* Ga4Al4ON7 [Cm], distant dopant pair: PBEsol computed largest spacing between adjacent energy levels near the Fermi level 1.925 eV, computed ε(lowest unoccupied) − ε(highest occupied) 0.000 eV
* SrY2O4 [Cmcm]: r²SCANh computed largest spacing between adjacent energy levels near the Fermi level 4.522 eV, computed ε(lowest unoccupied) − ε(highest occupied) 4.522 eV; vs observed: SrY2O4 (Pnma): band gap 6.1 eV (vacuum-ultraviolet reflectance)
* Pb2STe [R3m], Sn on the Pb site (Sn_Pb) (7-fold site), substitution level 1/14: BEEF-vdW computed largest spacing between adjacent energy levels near the Fermi level 1.078 eV, computed ε(lowest unoccupied) − ε(highest occupied) 1.078 eV
* La4Y2O9 [Cm], neutral vacancy on the O sublattice (V_O) (site 9 of 9), 30-atom simulation cell: DD-RSH-CAM computed largest spacing between adjacent energy levels near the Fermi level 3.853 eV, computed ε(lowest unoccupied) − ε(highest occupied) 2.231 eV
* CsH5P2O8 [P-1]: HSE06 computed largest spacing between adjacent energy levels near the Fermi level 7.539 eV, computed ε(lowest unoccupied) − ε(highest occupied) 7.539 eV
* SrTa2V2O11 [Cm]: r²SCAN+rVV10 computed largest spacing between adjacent energy levels near the Fermi level 3.199 eV, computed ε(lowest unoccupied) − ε(highest occupied) 3.199 eV
* CdZn3O4 [Pmn2_1], Cu on the Cd site (Cu_Cd), substitution level 1/4: HSEsol computed largest spacing between adjacent energy levels near the Fermi level 1.975 eV, computed ε(lowest unoccupied) − ε(highest occupied) 1.975 eV, net spin magnetic moment per cell 1 μB, largest local magnetic moment (spin contribution) 0.768 μB; vs observed: CdZn3O4 (alloy, P63mc): band gap 2.46 eV (film, near-band-edge luminescence)
* Ca2HgI4 [R-3m]: HSE06 computed largest spacing between adjacent energy levels near the Fermi level 3.912 eV, computed ε(lowest unoccupied) − ε(highest occupied) 3.912 eV